Calculated properties

Mg4Se7O (R3) / r2SCAN / atomic volume: 20.9 Å3/atom
RbGaSbH (P3m1) / PBEsol / atomic volume: 25.5 Å3/atom
Cd2HgZn3S6 (P3m1) / Stillinger-Weber (force field) / atomic volume: 22.2 Å3/atom
Ga2Al3P4As (Imm2), under an applied pressure of 4 GPa / GFN1-xTB (tight binding) / atomic volume: 20.8 Å3/atom
Cs2NiBr5 (I4mm) / MS1 / atomic volume: 39.9 Å3/atom
Rb2CsKAg4S4 (C2/m), (100)-plane biaxial strain: +1% / PBEsol / atomic volume: 26.6 Å3/atom
Nb2WMo (F-43m) / LDA / atomic volume: 16.0 Å3/atom
BiIn3Te6 (R3m) / r2SCAN+rVV10 / atomic volume: 32.0 Å3/atom
B2 MnPd (Pm-3m), +1.2% biaxial strain in the (001) plane / r2SCAN (remark: not the ground state) / atomic volume: 14.9 Å3/atom; vs observed: unstrained MnPd (Pm-3m): volume 15.63 Å³/atom (diffraction)
Ag2Ga2SSe3 (C2), +1.6% biaxial strain in the (001) plane / PBEsol / atomic volume: 23.5 Å3/atom
WRuAl2 (Ama2) / r2SCAN / atomic volume: 14.5 Å3/atom
Cs2MgCdBr6 (Fm-3m) / PET-MAD-S 1.6 (machine-learned potential) / atomic volume: 32.5 Å3/atom
Li2InGaSe4 (I-4), under an applied pressure of 6 GPa / SCAN+rVV10 / atomic volume: 21.6 Å3/atom
ScAlN2 (C2/m) / PBEsol / atomic volume: 9.8 Å3/atom
scheelite-type scandium orthovanadate / r2SCAN / atomic volume: 10.5 Å3/atom; vs observed: ScVO4 (I41/amd): volume 11.79 Å³/atom (296 K, diffraction)
SrZnSO5 (C2/c) / r2SCAN+D3(BJ)-ATM / atomic volume: 10.9 Å3/atom
Ta2WZrSe8 (P3m1) / rVV10 / atomic volume: 23.3 Å3/atom
L12 TiPd3, under uniaxial strain of +1.5% in the [111] direction / LAK / atomic volume: 15.8 Å3/atom; vs observed: unstrained TiPd3 (Pm-3m): volume 13.94 Å³/atom (diffraction)
rubidium hexafluororuthenate(V) (R-3m) / r2SCAN / atomic volume: 16.2 Å3/atom
K2AgSb (Cmcm), -1.5% uniaxial strain along [100] / PET-OMat-S+D3(BJ) (machine-learned potential) / atomic volume: 32.5 Å3/atom; vs observed: unstrained K2AgSb (C2221): volume 33.97 Å³/atom (diffraction)
GaAl3BAs5 (R3m), (0001)-plane biaxial strain: -2.25% / PBEsol / atomic volume: 20.3 Å3/atom
Rh3PtAl4 (Pmmm), under an applied pressure of 6 GPa / PBEsol / atomic volume: 13.1 Å3/atom
ScGaAl2N4 (Pmm2) / mBEEF / atomic volume: 11.6 Å3/atom
CaSrF2 (R-3m) / LDA / atomic volume: 20.4 Å3/atom
CaIrSn (P4/nmm), under an applied pressure of 6 GPa / PBEsol / atomic volume: 21.0 Å3/atom
SrAuSb (P-6m2) / HISS / atomic volume: 28.3 Å3/atom; vs observed: SrAuSb (P63/mmc): volume 27.40 Å³/atom (diffraction)
kesterite copper zinc tin selenide, under an applied pressure of 6 GPa / r2SCAN / atomic volume: 21.4 Å3/atom; vs observed: Cu2ZnSnSe4 (I-42m) at ambient pressure: volume 22.93 Å³/atom (diffraction)
Tb2O2S (P-3m1) / r2SCAN / atomic volume: 16.6 Å3/atom
ZrNbAl6 (Cmmm) / r2SCAN / atomic volume: 16.6 Å3/atom
L12 VRh3, under uniaxial strain of +0.75% in the [111] direction / PBEsol / atomic volume: 13.3 Å3/atom; vs observed: unstrained VRh3 (Pm-3m): volume 13.66 Å³/atom (diffraction)
Ca4Nb2O9 (P63/m) / MACE-MPA-0 (machine-learned potential) / atomic volume: 14.4 Å3/atom
In2AlGaTe3Se (Cm) / HSE06 / atomic volume: 31.3 Å3/atom